1. CuAu I: EAM (force field) (remark: doubtful: it relaxed to a cell whose proportions differ from the given one's by over 8%) mean atomic volume 14 Å^3/atom [measured: volume 14.39 Å³/atom (diffraction)]
2. Ag2CdSiSe4 in Aem2: DFT (PBEsol) mean atomic volume 25 Å^3/atom
3. PtHfS2Se2 in P2/m, #10: PBE+D3(BJ) mean Hf-site bond distance (CN = 6) 2.580 angstrom
4. cesium hexachlororuthenate(IV) in Fm-3m, #225, [001] axis strained uniaxially by +0.75%: CHGNet 0.3.0 (machine-learned potential) mean atomic volume 33 Å^3/atom
5. zirconium nitride in P63/mmc, #194, [0001] axis strained uniaxially by -1%: rev-vdW-DF2 (remark: doubtful) average Fermi velocity 4.690 10⁵ m/s
6. B3 zinc oxide: GW (G0W0@PBE) calculated lowest direct band-gap energy E_dir 1.727 eV [measured: band gap 3.27 eV (zinc blende)]
7. NiCo5Fe6 in Cmmm, #65: DFT (r2SCAN) mean density of states in a window of roughly ±0.4 eV centred on EF 0.617 states/eV per atom, spin polarization P close to the Fermi level -56.84 %, maximum spin magnetic moment on a single atom 3.093 μB
8. Al3AuLa in I4mm, #107, P = 1.5 GPa: DFT (PBEsol) lowest optical-branch frequency at the BZ center (negative for an imaginary mode) 84.29 cm^-1
9. ordered Ga0.875Al0.125N in P3m1, #156: PET-OMAD-S (machine-learned potential) formation energy per atom -0.7 eV per atom
10. ZnTe in F-43m: hybrid DFT (HSE06) calculated lowest direct band-gap energy E_dir 2.037 eV [measured: band gap 2.26 eV]
11. NbTaLi2O6 in R3, #146, ordered, space group R3, 50% unlike pairs: MACE-MPA-0 (machine-learned potential) energy per atom referenced to the R3-ordered phase with 70% unlike pairs 107.3 meV per atom
12. manganese selenide, nanosheet: DFT (LDA) (remark: not the ground state) workfunction 4.6 eV